DFT results

DFT-PBEsol predicts that SnZrCa2O6 (P4/mmm, no. 123) has an electron effective mass of 0.36 m_0.
DFT (r2SCAN) gives D022 Ni3V (+1% uniaxial strain along [001]) a density of states N(E) averaged over approximately EF ± 0.2 eV of 0.620 states/eV per atom and a ⟨vF⟩ of 2.919 10⁵ m/s.
DFT-PBE gives CdI2-type iridium ditelluride a density of states N(E) averaged over approximately EF ± 0.2 eV of 0.613 states/eV per atom, a ⟨vF⟩ of 5.343 10⁵ m/s, a direction-averaged Drude plasma frequency of 4.747 eV, an intraband plasma frequency ωp (E ∥ ab) of 5.187 eV, an unscreened plasma frequency along c of 3.713 eV and a direction-averaged ρλ of 13.49 10⁻¹⁶ Ω m². In experiments on it, the plasma energy is 4.84 eV (roughly, in the basal plane, at 300 K, by optical reflectance, on a single crystal) and the plasma energy is 4.84 eV (single crystal, in the basal plane, 300 K, reflectance).
mBJ gives chalcopyrite beryllium silicon nitride (-0.8% uniaxial strain along [001]) a hole effective mass (harmonic mean over directions) of 0.885 m_0.
MACE-MPA-0 (machine-learned potential) gives MnCoFe6 (R-3m) an E_form of 0.03 eV/atom.
PW91 gives double perovskite caesium silver indium bromide (Fm-3m, no. 225) (remark: doubtful: the gap is so narrow that the bands may be crossed or inverted) a calculated min. direct gap of 0.039 eV. Experiment gives it an optical gap of 2.36 eV (powder, diffuse reflectance).
DFT-PBEsol predicts that AgCu2Al3O6 (C2/m) (-1.5% biaxial strain in the (001) plane, other dimensions held) has a hole effective mass (harmonic mean over directions) of 1.354 m_0 and a mean in-plane stress (negative in compression) of -6.529 GPa.
DFT-PBEsol gives Ti3GeO8 (Pm, no. 6) (+2% uniaxial strain along [010]) a lattice constant a of 5.941 angstrom, a cell length b of 3.801 angstrom, a length of lattice vector c of 8.713 angstrom, a density of 2.905 g cm⁻³, an average nearest-neighbor distance of 1.824 angstrom and a shortest bond length from Ge to its first coordination sphere of 1.753 angstrom.
DFT-PBE gives Ni2GeSi (Pmn2_1, no. 31) a lattice constant a of 3.394 angstrom, a cell length b of 5.341 angstrom, a length of lattice vector c of 5.728 angstrom, a density of 6.976 g cm⁻³, an average nearest-neighbor distance of 2.323 angstrom and a shortest bond length from Ge to its first coordination sphere of 2.368 angstrom.
DFT (LDA) predicts that SnZrSe4 (P2/m, no. 10) (+1.5% biaxial strain in the (100) plane) has a calculated bandgap energy of 0.00 eV.
DFT (r2SCAN) gives Zn2GeSiN4 (P2_1, no. 4) (+6.75% shear strain between [001] and [010]) a calculated min. direct gap of 3.024 eV.
SevenNet-0+D3(BJ) (machine-learned potential) predicts that hexagonal BaTiS3 (P63/mmc) (-0.5% uniaxial strain along [1-100]) has a volume of 22.3 Å^3/atom. In the lab, unstrained BaTiS3 (P63/mmc) shows a volume of 22.92 Å³/atom (diffraction).